DFT results

Crystal, Space group, Case, Theory, Remark, Result, observed
Sn3S2Se4, P3m1, -0.5% uniaxial strain along [0001], HSE06+D3(BJ), -, theoretical band gap 1.4 eV, -
K2TeI4, I4/mmm, -, BEEF-vdW, -, elastic constant C13 2.71 GPa; elastic constant C33 15.13 GPa; elastic constant C44 2.48 GPa; Poisson's ratio (Hill average) 0.298; longitudinal speed of sound in a polycrystal 2.007 km/s; transverse speed of sound in a polycrystal 1.077 km/s, -
zincblende Si0.5Ge0.5, F-43m, +0.75% uniaxial strain along [110], GFN1-xTB (tight binding), -, volume 23 Å³ per atom, -
AgAl2O3Br, Cm, -, HSE, -, mean electron mass 0.36 electron masses, -
HgZnSTe, I212121, -, DD-r2SCANH, -, theoretical band gap 1.3 eV, -
CsAuCdSe2, Cmme, +1.5% biaxial strain in the (001) plane, r²SCAN, without LO-TO splitting, top optical phonon 230 cm⁻¹, -
HfTiAl4, F-43m, -, SCAN, -, density of states within about 0.2 eV of the Fermi level 0.343 states/eV per atom, -
Li3Ti3Ir3SnSi2, Imm2, +2.25% biaxial strain in the (100) plane, r²SCAN, -, volume 14 Å³ per atom, -
Ni3Pb, I4/mmm, -, r²SCAN, -, volume 13 Å³ per atom, -
GaPTe3Se, P1, -, GGA-PBEsol, -, highest zone-centre vibration of the computed cell 387.4 cm⁻¹, -
Mo2RuCu, Fm-3m, -, GGA-PBEsol, doubtful: the cell is unstable against strain in DFT, elastic constant C11 181.7 GPa; elastic constant C12 296.2 GPa; elastic constant C44 92.98 GPa, -
TiO2-II, Pbcn, -, HSE, -, lattice constant a 4.532 Å; lattice constant b 5.488 Å; lattice constant c 4.878 Å; density 4.373 g/cm³; mean distance to the nearest neighbour 1.865 Å, "a = 4.531, b = 5.501, c = 4.906 Å (powder, on the paper's own axes), density 4.37 g/cm³ (srilankite)"
CaY2Pt2Au, I4mm, -, r2SCAN+D3(BJ)-ATM, -, theoretical band gap 0.0 eV, -
AlGa3TiO8, Cm, at 5 GPa, GGA-PBEsol, -, volume 11 Å³ per atom, -
Ta2NbRu, P4/mmm, -1.5% biaxial strain in the (100) plane, PET-OMAD-S (machine-learned potential), -, volume 16 Å³ per atom, -
MgY2Sc, P4/mmm, -, GGA-PBEsol, doubtful: it relaxed to a cell whose proportions differ from the given one's by over 8%, bulk modulus 44 GPa, -
TiAgB, Cmcm, -2.4% biaxial strain in the (100) plane, GGA-PBEsol, doubtful, energy relative to the unstrained cell 12.30 meV/atom, -
InAl3P2As2, Amm2, +3.6% uniaxial strain along [100], r²SCAN, without LO-TO splitting, top optical phonon 399 cm⁻¹, -
NH4At, Imm2, -2% biaxial strain in the (001) plane, GGA-PBEsol, -, volume 17 Å³ per atom, -
LuAuSi, P63mc, -, GGA-PBEsol, -, "elastic constant C33 140.2 GPa; elastic constant C44 74.21 GPa; Drude plasma energy (mean over directions) 1.829 eV; Drude plasma energy (in the basal plane) 2.070 eV; Drude plasma energy (along c) 1.208 eV; resistivity times mean free path, ρλ (mean over directions) 66.62 10⁻¹⁶ Ω m²", -
NiCuSn4, P4/mmm, +3.6% shear strain between [110] and [001], GGA-PBEsol, -, lowest optical phonon at the zone centre (negative if imaginary) 59.93 cm⁻¹, -
AgCuF6, R-3, -, SevenNet-0 (machine-learned potential), -, energy of formation -1.1 eV per atom, -
Ce2O2S, P-3m1, -, mTASK, -, net moment 0.4 μB per atom, -
SrInO6I, P312, -, r2SCAN+D3(BJ)-ATM, without LO-TO splitting, top optical phonon 703 cm⁻¹, -
K3SbSe3, R3m, -, HLE17, -, mean electron mass 1.12 electron masses, -
Nb3WNi2Al6, R3m, -, r²SCAN, -, density 7.083 g/cm³; mean distance to the nearest neighbour 2.555 Å; lattice constant a 5.081 Å; lattice constant c 23.34 Å; mean distance from W to its 16 nearest neighbours 2.941 Å; mean distance from Nb to its 16 nearest neighbours 2.954 Å, -
BaCa4Cd, P4/mmm, +3% biaxial strain in the (001) plane, HSEsol, -, theoretical band gap 0.0 eV, -
β-tungsten diphosphide, -, "+2% biaxial strain in the (100) plane, other dimensions held", HSEsol+SOC, -, theoretical band gap 0.0 eV, "unstrained WP2 (Cmc21): band gap 0 eV (a metal, no gap)"
AuBiOTe, P4/nmm, -, MACE-MPA-0 (machine-learned potential), -, energy of formation -0.6 eV per atom, -
LaRhP, I41md, -2.4% uniaxial strain along [110], MACE-MPA-0 (machine-learned potential), without LO-TO splitting, top optical phonon 261 cm⁻¹, -
SrPdPt2O6, Cmmm, "+4.5% biaxial strain in the (100) plane, other dimensions held", HSE, -, "energy relative to the unstrained cell 62.67 meV/atom; mean in-plane stress, positive in tension 16.68 GPa", -
HgZn2SeTe2, Imm2, -, r²SCAN, -, lowest optical phonon at the zone centre (negative if imaginary) 29.78 cm⁻¹; mean lattice thermal conductivity at 300 K 2.419 W/(m K); mean lattice thermal conductivity at 300 K with a single isotope of each element 2.439 W/(m K), -